DFT results

| crystal | symmetry | system | functional | volume [Å³/atom] | experiment |
|---|---|---|---|---|---|
| Hf2InC MAX phase | P63/mmc | - | DFT-r2SCAN | 17.6 | - |
| orthorhombic RbCaF3 | - | - | DFT-r2SCAN | 17.5 | RbCaF3 (Pm-3m): volume 17.56 Å³/atom (diffraction) |
| MnFe3Al4 | P4/mmm, tetragonal | NM calculation | DFT-r2SCAN | 11.6 | - |
| Tl4SiS4 | Cc, monoclinic | - | HSEsol | 27.3 | - |
| Ir2Cu | P-3m1, trigonal | - | DFT-r2SCAN | 13.5 | - |
| AuSc3O6 | P-1, triclinic | - | DFT-HSE06 | 11.4 | - |
| Ag2HgSiSe4 | I-42m | - | r2SCAN+rVV10 | 25.4 | - |
| AlB2-type VB2 | P6/mmm, hexagonal | - | DFT-r2SCAN | 7.8 | volume 7.93 Å³/atom (295 K, diffraction) |
| Mg2Al2S5 | P-3m1, trigonal | - | DFT-r2SCAN | 20.3 | - |
| Cu2ZnSiSe4 | Pmn21 | - | HSE06+D3 | 20.5 | - |
| Y2AsSe | R-3m | - | DFT-r2SCAN | 24.4 | - |
| Ba3In2O6 | I4/mmm, tetragonal | - | DFT-r2SCAN | 17.4 | volume 17.33 Å³/atom (diffraction) |
| Sr4LaTe5 | I4/mmm, tetragonal | - | r2SCAN+rVV10 | 36.1 | - |
| InWO4 | P2/c, monoclinic | - | DFT-r2SCAN | 12.0 | - |
| 2H delafossite AgCoO2 | - | - | r2SCAN+U | 10.9 | - |
| BiGeTe3 | R-3, rhombohedral | - | r2SCAN+rVV10 | 33.9 | - |
| Cu2BeSnS4 | I-4 | - | DFT-r2SCAN | 18.4 | - |
| Er4Ni3Ir | Pmm2, orthorhombic | - | DFT-r2SCAN | 19.5 | - |
| NaGaO2 | Pna21 | - | DFT-r2SCAN | 13.1 | volume 13.12 Å³/atom (diffraction) |
| CuGePS | R3m, rhombohedral | - | DFT-r2SCAN | 18.7 | - |
| Sr5Ta4O15 | P-3c1, trigonal | - | DFT-r2SCAN | 13.3 | - |
| Ti4AlC2 | Cmcm, orthorhombic | - | DFT-r2SCAN | 13.2 | - |
| TaCrB4 | P6/mmm, hexagonal | - | DFT-r2SCAN | 8.6 | - |
| ZrSn4O10 | P-1 | - | DFT-r2SCAN | 12.3 | - |